Simulation summary

Task: estimate the Boltzmann equation in r2SCAN+rVV10 result for SrCa2I6 in P-31m (temperature: 300).
Answer: r²SCAN+rVV10 κl,avg at T = 300 K 0.66 W/(m K)

Q: What does Boltzmann equation in r2SCAN+rVV10 give for β-NaFeO2-type MgSiN2 (temperature: 300)?
A: The r²SCAN+rVV10 κl,avg at T = 300 K is 59.3 W/(m K), the smallest eigenvalue of the κL tensor at 300 K (r2SCAN-BTE) is 55.11 W/(m K), the max/min LTC anisotropy at 300 K (DFT-r2SCAN + BTE) is 1.14, the mean fractional phonon linewidth at T = 300 K from r²SCAN Boltzmann transport calculations is 0.4 % and the fractional contribution of intermode tunnelling to κph at T = 300 K from the phonon Boltzmann equation in r2SCAN is 1 %.
Experimentally, MgSiN2 (Pna21) has a thermal conductivity of 23 W/(m K) (polycrystal, 300 K).

Q: What does Boltzmann equation in r2SCAN+rVV10 give for Cs2PdSb2 in Cmcm (temperature: 300)?
A: The r²SCAN+rVV10 κl,avg at T = 300 K is 0.39 W/(m K).

Q: What does Boltzmann equation in r2SCAN+rVV10 give for LaAcBr6 in P-6 (temperature: 300)?
A: The r²SCAN+rVV10 κl,avg at T = 300 K is 1.48 W/(m K).